DFT results

| Crystal | Space group | Case | Method | V/N [Å³ per atom] | measured |
|---|---|---|---|---|---|
| Mg2GeSiN4 | Pc | at 2.5 GPa | SevenNet-0 (machine-learned potential) | 11 | - |
| intermetallic In2AgSn | P-3m1 | - | PBE | 25 | - |
| MnP-type NiSi | Pnma | - | PBEsol | 12 | volume = 12.10 Å³/atom (diffraction) |
| ZrSi2GeO8 | P-1 | - | r2SCAN | 9 | - |
| PbSiC2 | R3m | biaxially strained by -3% in the (0001) plane | CHGNet 0.3.0+D3(BJ) (machine-learned potential) | 13 | - |
| NiP2SiSe6 | C2 | - | rev-vdW-DF2 | 22 | - |
| ZnNb2Se6 | P42/mnm | at 6 GPa | PBE | 22 | - |
| intermetallic Mn3Fe5 | Im-3m | - | MEAM (force field) | 12 | - |
| rock-salt ZrN | Fm-3m | - | PBE | 12 | volume = 11.99 Å³/atom (diffraction) |
| intermetallic CuNi7 | Fm-3m | - | r2SCAN | 11 | - |
| CdZnSSe | R3m | - | PBEsol | 23 | - |
| TaSbO5 | Amm2 | - | MACE-MPA-0 (machine-learned potential) | 14 | - |
| IrPtSi2 | P21/m | -1.2% biaxial strain in the (001) plane | PET-OMat-S (machine-learned potential) | 15 | - |
| lead dichloride | Fm-3m | ε_[110] = -1.5%, uniaxial | r2SCAN | 29 | unstrained PbCl2 (Pnma): volume = 25.91 Å³/atom (diffraction) |
| Ga3Al2As3Sb2 | I-4m2 | - | PET-OMat-S (machine-learned potential) | 26 | - |
| indium gallium aluminum arsenide (In2GaAlAs4) | P3m1 | - | PBE | 27 | - |
| Bi4Se3Te3 | Pm | - | PBE+D3(BJ) | 31 | - |
| SbNi2AlO6 | R3 | biaxially strained by +1% in the (0001) plane | PBE | 10 | - |
| hafnium ruthenium palladium silicide (HfRuPdSi2) | I-4m2 | - | PBEsol | 15 | - |
| barium tin titanium oxide (Ba3SnTi2O9) | P4/mmm | P = 8 GPa | WC | 13 | - |
| gamma-vanadium dihydride | - | - | PBEsol | 6 | volume = 6.49 Å³/atom (diffraction) |
| InAlP2 | P-4m2 | +1.6% uniaxial strain along [001] | PBEsol | 23 | - |
| Li2ZrSO6 | R3 | - | PBEsol | 9 | - |
| intermetallic Fe2CoNi2 | I4mm | ε_[001] = -1.2%, uniaxial | MACE-MPA-0 (machine-learned potential) | 11 | - |
| SrGaGeH | P3m1 | - | PBEsol | 19 | - |
| BeLa2Sb2Te | P-6m2 | P = 6 GPa | PET-OMAD-S (machine-learned potential) | 32 | - |
| LiRuSc2 | Fm-3m | - | PBEsol | 17 | - |
| copper titanium sulfide (Cu4TiS4) | I-42m | P = 10 GPa | PBEsol | 15 | - |
| SnSi2Ge3 | C222 | biaxially strained by +2% in the (001) plane | GFN1-xTB (tight binding) | 25 | - |
| fcc niobium metal | - | - | PBE | 19 | Nb (Im-3m): volume = 18.56 Å³/atom (diffraction) |
| tungsten molybdenum silicide (W2MoSi6) | C222 | biaxially strained by -0.8% in the (100) plane | r2SCAN | 13 | - |
| ilmenite-type ZnSnO3 | R-3 | - | PBEsol | 11 | - |